First-principles data

ilmenite NiTiO3 (under uniaxial strain of +2% in the [0001] direction) was studied in rigid-ion Morse (force field), where its cell volume per atom equals 11 Å³/atom. As measured, unstrained NiTiO3 (R-3) has a volume of 10.11 Å³/atom (diffraction).
C6ClI2N3O6 (C2, #5) was studied in DFT (LDA) (remark: doubtful: it includes the strain energy of another functional's geometry), where its heat of formation equals -0.2 eV atom⁻¹.
GeI2 (P63mc, #186) (fixed GeAt2 cell) was studied in EV93, where its hole conductivity effective mass (directional harmonic mean) equals 1.760 m0.
In2S3 (R-3m, #166) was studied in LDA+SOC, where its computed lowest direct band-gap energy E_dir equals 0.844 eV. Measurements on In2S3 (β, tetragonal, spinel type, I41/amd) find a smallest direct gap of 2.03 eV.